First-principles data

C18H12N2O2 (C2), at 6 GPa / HSE06+D3(BJ) / calculated direct gap Eg,dir 3.463 eV
GeSeSn₂Te₂ (P3m1), -2% biaxial strain parallel to (0001) / HSE06 hybrid DFT / calculated direct gap Eg,dir 0.552 eV / strain-induced change in total energy 5.747 meV atom⁻¹ / mean biaxial stress (tension positive) -1.567 GPa
orthorhombic GeS (Pnma), +5.4% shear strain between [100] and [010] / vdW-DF2 / calculated direct gap Eg,dir 1.636 eV [observed: unstrained GeS (Pnma): smallest direct gap = 1.6 eV (single crystal, room-temperature absorption)]
Mg₄SSe₄Sn₄Te₃ (P1) / DFT (PBEsol) / calculated direct gap Eg,dir 0.288 eV
As₂SSe₂ (C2/m), under 0.5 GPa pressure / rev-vdW-DF2 / calculated direct gap Eg,dir 0.634 eV
AgInSe₄Zn₂ (Pm) / HSE06 hybrid DFT / calculated direct gap Eg,dir 0.568 eV
C₁₀H₉BrClNO₂ (P2₁) / r²SCANh / calculated direct gap Eg,dir 4.917 eV
indium monoselenide (InSe) (P4₁2₁2) / HSE06 hybrid DFT / calculated direct gap Eg,dir 2.319 eV / median optical transition energy E_med 4.690 eV [observed: InSe (rhombohedral, R3m): smallest direct gap = 1.35 eV]
B2PAs (P3m1), +2.4% biaxial strain in the (0001) plane / GFN1-xTB (tight binding) / calculated direct gap Eg,dir 2.367 eV
NaF5 (I41/amd), at 5 GPa / evGW0@PBEsol / calculated direct gap Eg,dir 2.001 eV / median optical transition energy E_med 2.336 eV
CdPb₂Se₄Sn (R3̄m) / HISS / calculated direct gap Eg,dir 0.724 eV / harmonic mean of the directional hole effective masses 0.245 m0
double perovskite Ba₂MgO₆U, +3% biaxial strain parallel to (111) / HSE06 hybrid DFT / calculated direct gap Eg,dir 3.884 eV
CdZnGe2As4 (I-4), +0.8% uniaxial strain along [001] / HSE06 hybrid DFT / calculated direct gap Eg,dir 0.723 eV / strain-induced change in total energy 0.313 meV atom⁻¹ / uniaxial tensile stress (negative in compression) 0.519 GPa
Ba₂GeSiSr₂ (P4̄m2) / vdW-DF-C09 / calculated direct gap Eg,dir 0.350 eV
rock-salt ZnO (Fm-3m), -1.5% uniaxial strain along [111] / HSE06 hybrid DFT / calculated direct gap Eg,dir 3.876 eV / strain-induced change in total energy 1.724 meV atom⁻¹ / uniaxial tensile stress (negative in compression) -3.774 GPa [observed: unstrained ZnO (P63mc): band gap = 3.4 eV (0 K)]
ordered AlP₀.₆₂₅As₀.₃₇₅ (Pm) / HSE06 hybrid DFT / calculated direct gap Eg,dir 2.071 eV / energy relative to the Amm2 ordering with 38% unlike pairs -0.302 meV atom⁻¹